HSE06@PBE predicts that Ga3P2Sb in I-4m2 has a calculated direct gap E_g,dir of 1.232 eV. In the lab, Ga3P2Sb (alloy, F-43m) shows a band gap of 1.65 eV (film).